Simulation summary

- fluorite titanium dioxide (space group No. 225): GGA-PBE volume 9.4 Å³/atom; vs measured: TiO2 (P42/mnm): volume = 10.38 Å³/atom (diffraction)
- zinc indium selenide (space group No. 82): GGA-PBE volume 28.4 Å³/atom; vs measured: volume = 26.60 Å³/atom (diffraction)